BaPbTiO4 [I4mm] by revPBE => calculated smallest direct gap 2.091 eV
ordered Ta₀.₅Nb₀.₅VO₅ [Pm] by WC => calculated smallest direct gap 1.682 eV
ordered CuGa₀.₅Al₀.₅O₂ [P3̄m1] by GW (G0W0@PBE) => calculated smallest direct gap 3.475 eV
zinc metasilicate (ZnSiO₃) [Cm], uniaxial strain ∥ [001]: -1% by PBE+D3 => calculated smallest direct gap 1.098 eV
MgO₃Zn₂ [Cmc2₁], Cmc21 site ordering, fraction of unlike pairs = 44% by PBE+D3(BJ) => calculated smallest direct gap 1.377 eV; vs expt.: MgO3Zn2 (alloy, P63mc): band gap = 3.99 eV (film, optical transmission)
CuH₂KO₂ [C2] by DFT-HSE06 => calculated smallest direct gap 4.459 eV
GeO₆Si₂ [C222], at the lattice parameters of SnSi₂O₆ by DFT-HSE06 => calculated smallest direct gap 5.460 eV
2H-CuO₂Sc [P6₃/mmc], under an applied pressure of 3 GPa by LAK => calculated smallest direct gap 2.685 eV; vs expt.: CuO2Sc (3-layer polytype, R-3m) at ambient pressure: optical gap = 3.88 eV (powder, UV-vis absorption spectra)
CuLaO₆Ti₂ [P4/mmm] by r²SCAN+D3(BJ) => calculated smallest direct gap 1.581 eV
Na2H2SbCl [Pm], at 1 GPa by HSE06@PBE => calculated smallest direct gap 1.587 eV
C₈Si₅Zr₃ [P3m1], uniaxial strain ∥ [0001]: +2% by DFT-HSE06 => calculated smallest direct gap 1.485 eV
Ag₂Mg₃Te₄ [P4̄3m] by HSE06@PBE => calculated smallest direct gap 1.722 eV